Computed values

tristrontium aluminate [R3̄c] by r2SCAN meta-GGA (remark: doubtful) => harmonic average of the effective mass of holes over crystal directions 2.378 m_0
Li₂MgPbS₄ [I4̄] by DFT (PBEsol) => E_f -0.91 eV/atom
AlSnSb [P3̄m1] by MACE-MPA-0 (machine-learned potential) => E_f 0.00 eV/atom
Pb₂Mg₂SSe₃ [P4mm] by SG4 => V/N 23.9 Å^3/atom
B₄Al₃Sb₄As₃ [Imm2] by PET-OMat-S (machine-learned potential) (remark: without LO-TO splitting) => top zone-centre optical mode 589 cm⁻¹
C₁₄H₁₀N₂ [P2₁/c], at 1 GPa by r2SCAN+D4 => calculated minimum vertical band gap 2.729 eV
Cu4InGaAl2S8 [Amm2], +2% uniaxial strain along [100] by SevenNet-l3i5 (machine-learned potential) => strain-induced change in total energy 2.065 meV atom⁻¹, tension-positive uniaxial stress 1.708 GPa
Ru3Ni5 [Cmmm] by r2SCAN meta-GGA => ρ 10.59 g/cm3, mean nearest-neighbor separation 2.534 Å, length of lattice vector a 7.202 Å, length of lattice vector b 7.218 Å, c 3.599 Å, mean distance between the ruthenium site and the 12 closest atoms 2.550 Å
KBaMo₆S₆ [P6̄] by optPBE-vdW => E_f -0.99 eV/atom
Ca₆SnSiO₂ [P4/mmm], P4/mmm order with 33% unlike pairs by HSE06 hybrid DFT => calculated E_gap 0.42 eV
LaSnAgN [Cmcm] by r2SCAN meta-GGA => calculated E_gap 0.00 eV
zinc selenide [R3m] by CHGNet 0.3.0 (machine-learned potential) => V/N 23.7 Å^3/atom [expt.: ZnSe (F-43m): volume = 22.55 Å³/atom (diffraction)]